Calculated properties

SOGGA predicts that a neutral V(Au) center (site 3 of 4) in La3Au8Al3 [P-1] (28-atom supercell) has a DOS within ~0.4 eV of EF of 0.557 states/eV per atom.

r2SCAN gives UPtGa [P-62m] a DOS within ~0.4 eV of EF of 0.973 states/eV per atom, a degree of spin polarisation around EF of 54.36 % and a largest local magnetic moment (spin contribution) of 2.331 μB.

PBEsol gives Al2PN [P4/mmm] a DOS within ~0.4 eV of EF of 0.180 states/eV per atom and a mixing energy relative to AlN and AlP in the Fm-3m structure of 609.4 meV/atom.

r2SCAN gives Rh2Zn [I4/mmm] a DOS within ~0.4 eV of EF of 1.124 states/eV per atom.

r2SCAN gives a Co(Ru) center (next to 2 Mo, 5 Ru, 2 Ta and 4 W) in Ta2W2MoRu5 [P2/m] (site fraction 1/15) a DOS within ~0.4 eV of EF of 0.581 states/eV per atom.

PBEsol gives a neutral Sc(Hf) center in MgSc2Hf [R-3m] (36-atom supercell) (remark: doubtful: it relaxed to a cell whose proportions differ from the given one's by over 8%) a DOS within ~0.4 eV of EF of 1.215 states/eV per atom.

mBEEF gives a neutral V(Si) center (site 6 of 6) in SnSi3C2Ge2 [P3m1] (48-atom supercell) a DOS within ~0.4 eV of EF of 0.121 states/eV per atom.

rVV10 predicts that 1T-TiSe2 [P-3m1] has a DOS within ~0.4 eV of EF of 0.406 states/eV per atom.

optPBE-vdW predicts that a P(B) center in Co21Ga2B6 [Fm-3m] (site fraction 1/6) has a DOS within ~0.4 eV of EF of 1.173 states/eV per atom, a degree of spin polarisation around EF of -38.88 %, a total spin magnetic moment of the cell of 18.92 μB and a largest local magnetic moment (spin contribution) of 1.608 μB.

r2SCAN+SOC gives Pt2Ag [P3] a DOS within ~0.4 eV of EF of 0.764 states/eV per atom.

LDA predicts that In substituting for Mo (site 1 of 2) in TaMo3Se6Te2 [P-6m2] (1 in 12) (remark: doubtful: the cells may differ in a second way, such as a distortion that only some of them made, so their differences needn't come from the stated change) has a DOS within ~0.4 eV of EF of 0.430 states/eV per atom.

Experiment gives MnAlGe (P4/nmm) an ordered moment of 1.4 μB (powder, for Mn, neutron diffraction). HSE06 gives Cu2Sb-type MnAlGe [P4/nmm] a DOS within ~0.4 eV of EF of 0.308 states/eV per atom, a degree of spin polarisation around EF of -34.20 % and a largest local magnetic moment (spin contribution) of 3.508 μB.

HSE06 gives a Sn(Ga) center in La2InGa [P4/mmm] (site fraction 1/8) a DOS within ~0.4 eV of EF of 0.415 states/eV per atom.

r2SCAN predicts that PbO2 [Pnma] has a DOS within ~0.4 eV of EF of 0.548 states/eV per atom.

optB88-vdW gives Nb2VWC3 [R3m] a DOS within ~0.4 eV of EF of 0.425 states/eV per atom.

PBEsol gives a Si(Co) center in CsCl-type CoFe (site fraction 1/16) a DOS within ~0.4 eV of EF of 0.904 states/eV per atom, a degree of spin polarisation around EF of -61.16 %, a total spin magnetic moment of the cell of 67.27 μB and a largest local magnetic moment (spin contribution) of 2.681 μB.

PBEsol predicts that a neutral O(i) center in Mn3PtN [P-4m2] (40-atom supercell) has a DOS within ~0.4 eV of EF of 0.840 states/eV per atom, a degree of spin polarisation around EF of 8.56 %, a total spin magnetic moment of the cell of 1.656 μB and a largest local magnetic moment (spin contribution) of 2.734 μB.

HISS gives a neutral In(Sb) center (site 3 of 3) in In3AlAsSb3 [P3m1] (32-atom supercell) a DOS within ~0.4 eV of EF of 0.098 states/eV per atom.

PBEsol gives NbZn2Ga [P4/mmm] a DOS within ~0.4 eV of EF of 0.230 states/eV per atom.

HISS predicts that TiRh2Ni [P4/mmm] has a DOS within ~0.4 eV of EF of 0.559 states/eV per atom.

rev-vdW-DF2 predicts that B substituting for C in MgHf2C [R-3m] (1 in 13) has a DOS within ~0.4 eV of EF of 0.419 states/eV per atom.

r2SCAN gives Sc2CoGa [P4/mmm] a DOS within ~0.4 eV of EF of 0.443 states/eV per atom, a degree of spin polarisation around EF of 22.43 % and a largest local magnetic moment (spin contribution) of 1.479 μB.

vdW-DF3-opt2 predicts that Sc10Ge3Te3 [P-62m] has a DOS within ~0.4 eV of EF of 0.827 states/eV per atom.

HSE06 gives PdAl3 [P2_1/m] a DOS within ~0.4 eV of EF of 0.212 states/eV per atom.